First-principles data

Q: What does BLYP give for CaZnTa2N2O4 [I-42m]?
A: The calculated band gap is 0.87 eV.

Q: What does MS2 give for RuIr7 [Fm-3m]?
A: The calculated band gap is 0.00 eV.

Q: What does GW (G0W0 from PBEsol) give for AlO (aluminum monoxide) [I4/mmm]?
A: The calculated band gap is 4.15 eV.

Task: estimate the mBJ result for KAg2PS4 [I-42m].
Answer: calculated band gap 2.38 eV
Measurements on it find an optical gap of 2.92 eV (at an unstated temperature, from a Tauc plot).

Task: estimate the HSE03+SOC result for Ta2NbSi [Ama2] (+1% equibiaxial strain in (010), other strain components zero).
Answer: calculated band gap 0.00 eV

Task: estimate the rVV10 result for 1T-tantalum disulfide (+1.2% strain applied along the [11-20] axis).
Answer: calculated band gap 0.00 eV

Task: estimate the GGA-PBEsol result for NaHgTe [C2/m].
Answer: calculated band gap 0.86 eV

Q: What does GGA-PBEsol give for MgSc2O4 [Fd-3m]?
A: The calculated band gap is 3.83 eV.